Computed values

crystal	space group	case	observed	functional	remark	result
ilmenite-type LiNbO3	R-3	-	volume = 11.26 Å³/atom (diffraction)	revPBE	-	volume 11.8 Å³/atom
chalcopyrite CuGaSe2	I-42d	+1.6% biaxial strain in (001), no Poisson relaxation	-	PET-OMAD-S (machine-learned potential)	-	energy relative to the unstrained cell 4.777 meV/atom; mean in-plane stress, positive in tension 2.150 GPa
ordered Sc0.6In0.4N	Immm	-	-	PBE	-	calculated band gap 1.14 eV
As2 Ga3 P1	Cm	uniaxially strained by -2.4% along [001]	-	HSE06@PBE	-	calculated band gap 1.36 eV
Fe5 Ni1	Cmmm	biaxially strained by -0.75% in the (001) plane	-	PBE	-	net moment 2.28 μB/atom
Cd4SSeTe2	R3m	-	-	Stillinger-Weber (force field)	without LO-TO splitting	top optical phonon 343 cm-1
BaCaHfZrO6	Pmmm	at 9 GPa	-	PBE0@PBE	-	calculated band gap 6.06 eV
Hf1 N3 Ta2	P-3m1	-	-	PET-OMat-S (machine-learned potential)	-	bulk modulus 288 GPa
Ge1 Ni1 Ti1	F-43m	at the lattice parameters of TiNiSn	-	TASK	-	net moment 0.00 μB/atom
ordered CdS0.75Se0.25	P3m1	-	-	PBEsol	-	density 5.056 g/cm³; mean distance to the nearest neighbour 2.539 Å; lattice constant a 4.171 Å; lattice constant c 13.62 Å; mean distance from the Cd site to its 4 nearest neighbours 2.555 Å
Ag1 F6 Li2	Cmmm	-	-	SevenNet-0 (machine-learned potential)	-	energy of formation -1.71 eV/atom
C2 N2 Ti1 W3	P3m1	under uniaxial strain of +1.6% in the [1-100] direction, other dimensions fixed	-	PET-OMAD-S (machine-learned potential)	-	energy relative to the unstrained cell 4.537 meV/atom; uniaxial stress, positive in tension 8.822 GPa
Cd2 Cl1 P1	P3m1	-	-	PBEsol	-	density 4.420 g/cm³; mean distance to the nearest neighbour 2.530 Å; lattice constant a 4.293 Å; lattice constant c 6.854 Å; mean distance from the Cd site to its 4 nearest neighbours 2.644 Å
Ba1 Bi1 Cl1 O2	Cmcm	-	-	LDA	-	bulk modulus 50 GPa
GeTi2VO8	Cmm2	-	-	PET-OMat-S (machine-learned potential)	without LO-TO splitting	top optical phonon 767 cm-1
MgCd2BeTe4	Cm	-	-	PBE	-	energy of formation -0.49 eV/atom
Nb1 O10 Ta2 V1	Pm	biaxially strained by +2% in the (100) plane	-	r²SCAN	-	mean electron mass 2.74 m_e
NbTi2Si2Ge	P2/m	+1.5% biaxial strain in the (001) plane	-	PET-MAD-S 1.6 (machine-learned potential)	-	energy relative to the unstrained cell 4.636 meV/atom; mean in-plane stress, positive in tension 3.201 GPa
F6 Hg1 Pt1	R-3m	-	-	PBEsol	-	mean electron mass 1.05 m_e
In8P3As5	Amm2	Amm2 order with 54% unlike pairs	-	PBEsol	-	energy relative to the Amm2 order with 42% unlike pairs 0.583 meV/atom
Se1 Sn1 Te3 W1	P3m1	-	-	rev-vdW-DF2	-	density of states within about 0.2 eV of the Fermi level 0.379 states/eV per atom
Ge1 O4 Ti1	Pmmm	uniaxially strained by +1% along [100]	-	PW91	-	hole mass (harmonic mean over directions) 1.740 m_e
Bi1 Co1 Te1	P2/m	uniaxially strained by -1.2% along [100]	-	PBE	-	volume 22.6 Å³/atom
inverse perovskite LiBaF3	-	-	-	PBE+D4	-	volume 13.0 Å³/atom